Computed values

[GGA-PBE] WC-type niobium mononitride, (11-20) surface plane, film 10.3 angstroms in thickness: workfunction = 4.1 eV [experiment: NbN (phase not stated): work function 3.92 eV]
[r²SCAN] hexagonal niobium monophosphide (space group No. 187), (11-20) surface plane, film 6.6 angstroms in thickness: surface energy σ = 2.4 J m-2
[RPBE] monoclinic AlIn2PAs2 (space group No. 8), (0 1 0) surface plane, film 8.2 angstroms in thickness: E_vac − E_VBM = 5.1 eV
[GGA-PBE] zinc-blende CdTe (space group F-43m), (110) surface, 11.7 Å film: E_vac − E_VBM = 5.3 eV [experiment: ionisation energy 5.78 eV ((110) face)]
[LDA] trigonal Cu3NiCo2 (space group No. 164), Pd_Co defect, 25% Pd substitution: near-Fermi-level density of states (DOS, window half-width ≈ 0.4 eV) = 0.869 states/eV per atom, spin polarization P close to the Fermi level = -53.58 %, total magnetization of the cell = 6.133 μ_B, largest atomic spin magnetic moment = 1.659 μ_B
[GGA-PBEsol] bcc indium metal, (1 1 0) surface plane, film 10.5 angstroms in thickness: mean nearest-neighbour (NN) spacing = 3.175 Å, extent of the slab's atomic coordinates along the surface normal = 7.763 Å, separation of the closest pair of atoms = 3.151 Å
[LDA] tetragonal hafnium dioxide (space group No. 137), (1 0 0) surface plane, film 9.0 angstroms in thickness (remark: doubtful: it includes the strain energy of another functional's geometry): surface energy σ = 2.1 J m-2
[GGA-PBE] LaY (space group R3m), neutral C interstitial, 24-atom cell: near-Fermi-level density of states (DOS, window half-width ≈ 0.4 eV) = 1.534 states/eV per atom
[r²SCAN+rVV10] orthorhombic AgCa (space group No. 63), (1 0 0) surface plane, film 4.1 angstroms in thickness (remark: doubtful): near-Fermi-level density of states (DOS, window half-width ≈ 0.2 eV) = 0.315 states/eV per atom
[LDA] CuRh2O4 (space group Fd-3m): theoretical bandgap = 0.0 eV
[PET-OMAD-S (machine-learned potential)] monoclinic ZrHfSe3Te (space group No. 6) (remark: doubtful: it includes the strain energy of another functional's geometry): formation enthalpy = -1.2 eV/atom
[RPBE] cuprostibite (dicopper antimonide): near-Fermi-level density of states (DOS, window half-width ≈ 0.4 eV) = 0.282 states/eV per atom